Simulation summary

WC predicts that Na5LiS6 in Amm2 (+2.4% biaxial strain in the (010) plane) has a hole mass (harmonic mean over directions) of 0.968 m_e, an energy relative to the unstrained cell of 4.790 meV/atom and a mean in-plane stress, positive in tension of 1.438 GPa.

LDA gives Sc<sub>2</sub>AlN<sub>3</sub> in Immm (-3% biaxial strain in the (001) plane) a volume of 9.6 Å³ per atom.

When PtFe3 (Pm-3m) is measured, the ordered moment is 2.7 μB (for Fe). PBE predicts that L12 PtFe3 in Pm-3m has a density of states within about 0.2 eV of the Fermi level of 1.121 states/eV per atom, a mean Fermi velocity of 3.083 10⁵ m/s, a spin polarisation near the Fermi level of -62.13 % and a largest spin moment on one atom of 2.722 μB.

PBEsol predicts that GeSi<sub>4</sub>C<sub>5</sub> in I-4m2 has a formation energy of -0.14 eV per atom.

PBEsol predicts that YAlO<sub>3</sub> in Pnma has an energy relative to the R32 structure of -250.5 meV/atom.

PET-OMat-S (machine-learned potential) gives Ruddlesden-Popper Sr<sub>3</sub>Fe<sub>2</sub>O<sub>6</sub> (+2.4% biaxial strain in the (110) plane) an energy relative to the unstrained cell of 11.58 meV/atom and a mean in-plane stress, positive in tension of 5.139 GPa.

PET-OMat-S (machine-learned potential) predicts that beta-MnO<sub>2</sub> (+1.5% uniaxial strain along [110]) has an energy relative to the unstrained cell of 2.455 meV/atom and a uniaxial stress, positive in tension of 5.266 GPa.

MACE-MPA-0 (machine-learned potential) gives LaYTi2O6 in P-3m1 a shear modulus (Hill average) of 45.78 GPa, a Young's modulus (Hill average) of 124.4 GPa, an elastic constant C11 of 180.3 GPa, an elastic constant C12 of 116.2 GPa, an elastic constant C13 of 127.6 GPa and an elastic constant C33 of 236.1 GPa.